First-principles data

crystal & symmetry & system & theory & remark & result & lab value \\
\hline
Al7P6Sb & R3, No. 146 & germanium substituting for phosphorus (GeP) (site 2 of 2), 1/24 substitution & HSE06 hybrid DFT & - & theoretical largest energy gap near the Fermi level 1.479 eV; theoretical occupied-unoccupied gap 0.000 eV & - \\
CuAlTe2 & I-42d & Cr substituting for Cu, 1 in 8 & HSE06 hybrid DFT & - & theoretical largest energy gap near the Fermi level 1.709 eV; theoretical occupied-unoccupied gap 1.709 eV; net spin magnetization integrated over the cell 5 μ_B; max. atomic spin moment m_s 4.139 μ_B & undoped CuAlTe2 (I-42d): band gap 2.06 eV \\
3R-copper indium oxide & - & aluminum substituting for indium (AlIn), 1/7 substitution & HSE06 hybrid DFT & - & theoretical largest energy gap near the Fermi level 1.860 eV; theoretical occupied-unoccupied gap 1.860 eV & - \\
ScGa2N3 & Cmc21 & - & HSE06 hybrid DFT & - & theoretical largest energy gap near the Fermi level 3.643 eV; theoretical occupied-unoccupied gap 3.643 eV & - \\
In3GaP4 & P-4m2 & Pb substituting for Ga, 1 in 4 & HSE06 hybrid DFT & - & theoretical largest energy gap near the Fermi level 0.726 eV; theoretical occupied-unoccupied gap 0.000 eV & In0.75Ga0.25P (P63mc): band gap 1.6 eV (nanostructure, 10 K, photoluminescence assigned to band-to-band emission) \\
strontium dialuminate & C2/c, No. 15 & - & HISS & - & theoretical largest energy gap near the Fermi level 6.518 eV; theoretical occupied-unoccupied gap 6.518 eV & SrAl4O7 (C2/c): optical gap 5.11 eV (powder, doped with 15% Dy3+, combustion synthesis, UV absorption) \\
K2SnSeTe & P-1, No. 2 & neutral potassium vacancy (VK) (6-fold site), cell size N_atoms = 30 & r2SCAN meta-GGA & - & theoretical largest energy gap near the Fermi level 1.098 eV; theoretical occupied-unoccupied gap 0.000 eV & - \\
SnSb2Te4 & R-3m, No. 166 & - & HSE06 hybrid DFT & - & theoretical largest energy gap near the Fermi level 0.529 eV; theoretical occupied-unoccupied gap 0.529 eV & - \\
CdHgSSe & Pm, No. 6 & zinc substituting for cadmium (ZnCd) (site 1 of 2), 1/8 substitution & HSE06 hybrid DFT & - & theoretical largest energy gap near the Fermi level 0.841 eV; theoretical occupied-unoccupied gap 0.841 eV & - \\
Sb2Se2Te & R-3m & Pd substituting for Sb, 1 in 14 & DD-RSH-CAM & doubtful: the result may have an error that comes from the set-up or the analysis & theoretical largest energy gap near the Fermi level 0.284 eV & - \\
thortveitite-type indium pyrosilicate & - & hydrogen substituting for oxygen (HO) (site 3 of 3), 1/28 substitution & DFT (PBEsol) & - & theoretical largest energy gap near the Fermi level 2.916 eV; theoretical occupied-unoccupied gap 0.000 eV & - \\
chalcopyrite silver aluminum disulfide & I-42d, No. 122 & tellurium substituting for aluminum (TeAl), 1/10 substitution & r2SCAN meta-GGA & - & theoretical largest energy gap near the Fermi level 0.720 eV; theoretical occupied-unoccupied gap 0.617 eV & undoped AgAlS2 (I-42d): band gap 3.13 eV (single crystal, room-temperature gap) \\
stannite copper cadmium germanium selenide & I-42m, No. 121 & - & HSE06 hybrid DFT & doubtful: the k-mesh, or the interpolation on it, may be too coarse & theoretical largest energy gap near the Fermi level 1.022 eV; theoretical occupied-unoccupied gap 1.022 eV & band gap 1.29 eV (300 K) \\
Li8PtO6 & R-3, No. 148 & nitrogen substituting for oxygen (NO), doped with 16.7% nitrogen & TPSSh & - & theoretical largest energy gap near the Fermi level 1.502 eV; theoretical occupied-unoccupied gap 1.502 eV; net spin magnetization integrated over the cell 1 μ_B; max. atomic spin moment m_s 0.512 μ_B & - \\
Sr2SnO4 & Cmce & P substituting for Sn, 1 in 4 & HSE06 hybrid DFT & - & theoretical largest energy gap near the Fermi level 3.761 eV; theoretical occupied-unoccupied gap 0.000 eV & undoped Sr2SnO4 (Cmce): optical gap 4.6 eV (roughly, at an unstated temperature, by optical absorption) \\
wadsleyite (Mg2SiO4) & Imma & Mn substituting for Si, 1 in 8 & HISS & doubtful: the cell isn't fully relaxed & theoretical largest energy gap near the Fermi level 3.805 eV; theoretical occupied-unoccupied gap 3.805 eV; net spin magnetization integrated over the cell 3 μ_B; max. atomic spin moment m_s 2.525 μ_B & undoped Mg2SiO4 (forsterite, Pnma): band gap 8.8 eV (298 K, approximate value) \\
Ba3SrTa2O9 & P-3m1 & Se substituting for Ta, 1 in 4 & HSE06 hybrid DFT & - & theoretical largest energy gap near the Fermi level 2.581 eV; theoretical occupied-unoccupied gap 1.157 eV; net spin magnetization integrated over the cell 1 μ_B; max. atomic spin moment m_s 0.172 μ_B & - \\
Mg2Cd3S2Se3 & Cm, No. 8 & copper substituting for magnesium (CuMg) (next to 1 S and 3 Se), 1/6 substitution & DD-RSH-CAM & doubtful: a hybrid seldom loses a moment, so this one has probably kept a false state from its start & theoretical largest energy gap near the Fermi level 1.302 eV; theoretical occupied-unoccupied gap 0.000 eV; net spin magnetization integrated over the cell 0.000 μ_B; max. atomic spin moment m_s 0.243 μ_B & - \\
brownmillerite Sr2In2O5 & Ima2 & - & DFT (PBEsol) & - & theoretical largest energy gap near the Fermi level 0.968 eV; theoretical occupied-unoccupied gap 0.968 eV & - \\
Zn7S5Se2 & Imm2 & neutral S vacancy (site 1 of 3), 28-atom cell & HSE06 hybrid DFT & - & theoretical largest energy gap near the Fermi level 2.398 eV; theoretical occupied-unoccupied gap 2.398 eV & - \\
RbAgSe3 & C2/c, No. 15 & antimony substituting for selenium (SbSe) (4-fold site), 1/18 substitution & r2SCAN+D4 & - & theoretical largest energy gap near the Fermi level 0.607 eV; theoretical occupied-unoccupied gap 0.607 eV & - \\
orthorhombic silicon(IV) selenide & - & - & HSE06+D3(BJ) & - & theoretical largest energy gap near the Fermi level 2.696 eV; theoretical occupied-unoccupied gap 2.696 eV & SiSe2 (phase not stated): band gap 2.4 eV \\
Tl2Au4S3 & Pmmn, No. 59 & neutral thallium vacancy (VTl), cell size N_atoms = 36 & HSE06 hybrid DFT & - & theoretical largest energy gap near the Fermi level 1.762 eV; theoretical occupied-unoccupied gap 0.000 eV & undoped Tl2Au4S3 (phase not stated): band gap 1.63 eV (direct) \\
Ga8Se5S3 & P3m1, No. 156 & - & r2SCAN meta-GGA & - & theoretical largest energy gap near the Fermi level 1.623 eV; theoretical occupied-unoccupied gap 1.623 eV & - \\
Rb2CoNi2S4 & Fmmm, No. 69 & - & HSE06 hybrid DFT & - & theoretical largest energy gap near the Fermi level 2.201 eV; theoretical occupied-unoccupied gap 2.201 eV; max. atomic spin moment m_s 1.075 μ_B & - \\
Zr2TiNi4Sb4 & I-42m & Bi substituting for Sb (site 1 of 2), 1 in 12 & HSE06 hybrid DFT & - & theoretical largest energy gap near the Fermi level 0.669 eV; theoretical occupied-unoccupied gap 0.669 eV & - \\
Ba3Gd4O9 & R3, No. 146 & - & HSE06 hybrid DFT & - & theoretical largest energy gap near the Fermi level 4.471 eV; theoretical occupied-unoccupied gap 4.471 eV; max. atomic spin moment m_s 6.919 μ_B & - \\
wurtzite CdSe & P63mc & - & HSE06 hybrid DFT & - & theoretical largest energy gap near the Fermi level 1.530 eV; theoretical occupied-unoccupied gap 1.530 eV & band gap 1.74 eV (α, 298 K) \\
double perovskite Sr2AlTaO6 & Fm-3m & - & SG4 & - & theoretical largest energy gap near the Fermi level 3.608 eV; theoretical occupied-unoccupied gap 3.608 eV & - \\
GaAl2As2Sb & Imm2, No. 44 & indium substituting for gallium (InGa), 1/9 substitution & PBEsol+D3(BJ) & - & theoretical largest energy gap near the Fermi level 0.975 eV; theoretical occupied-unoccupied gap 0.975 eV & - \\
trigonal GST147 & - & rhodium substituting for antimony (RhSb) (site 1 of 2), 1/12 substitution & sX-LDA & - & theoretical largest energy gap near the Fermi level 0.407 eV; theoretical occupied-unoccupied gap 0.407 eV & GeSb4Te7 (amorphous): optical gap 0.5 eV (film, optical transmission) \\
dicopper oxide & Pn-3m, No. 224 & - & HSE06 hybrid DFT & - & theoretical largest energy gap near the Fermi level 2.153 eV; theoretical occupied-unoccupied gap 2.153 eV & band gap 2.1 eV (298 K) \\